DFT results

| Formula | Space group | System | Method | Remark | Largest atomic spin magnetic moment [μB] | lab value |
|---|---|---|---|---|---|---|
| UPO₄Cl | Cmcm, #63 | - | PBEsol+U | - | 2.020 | - |
| Li₂RuBr₆ | R3̄, #148 | - | HLE16 | - | 1.655 | - |
| Y₂NiF₈(110) surface | C2/m, #12 | 11.0 Å slab | HSE03 | - | 1.790 | - |
| CaCoSb₂ | - | slab model of the (101) surface, slab thickness of about 8 Å, surface indexed in the ordered cell | HSE06 hybrid DFT | doubtful | 1.745 | - |
| gadolinium orthoniobate (GdNbO₄) | I4₁/amd, #141 | - | BEEF-vdW | - | 6.761 | - |
| LaTaO4 | Cmc21 | Pd substituting for Ta, 25% Pd | GGA-PBEsol | doubtful: the cells may be in different spin or electronic states, so their differences needn't come from the stated change | 0.292 | - |
| NpOSe | P4/nmm | - | PBEsol+U | - | 2.987 | - |
| AuCoO2 | R-3m | (11-20) surface, 7.2 Å film | GGA-PBEsol | - | 1.599 | - |
| La2NiTiO6 | P21/c | (010) surface, 11.1 Å film | GGA-PBEsol | - | 1.526 | - |
| KLaFe₂O₆ | P4/mmm, #123 | - | HISS | - | 3.735 | - |
| langasite-type Sr₃Fe₃Si₂NbO₁₄ | - | - | r2SCAN+rVV10 | not the ground state | 3.886 | ordered moment = 3.87 μB (for Fe, 1.8 K, neutron powder diffraction) |
| ZnTe₂V₂O₁₀ | P1̄, #2 | neutral missing O atom (site 1 of 5), 30-atom host supercell | GGA-PBEsol | doubtful: differences from other cells or methods may come from unequal k-meshes, smearings or other settings | 0.616 | - |
| Cu₃P₂O₈ | R3, #146 | - | PBEsol+U | not the ground state | 0.711 | Cu3P2O8 (P-1): ordered moment = 0.68 μB (for Cu) |
| Cr₅Te₆Se₂ | C2/m, #12 | - | HISS | - | 3.510 | - |
| trilithium tantalate (Li₃TaO₄) | P2/c, #13 | substitutional N on the O site (5-fold site), 1 out of 16 | r2SCAN meta-GGA | - | 0.523 | - |
| HfTiBr₆ | P3̄1m, #162 | - | rVV10 | doubtful | 0.326 | - |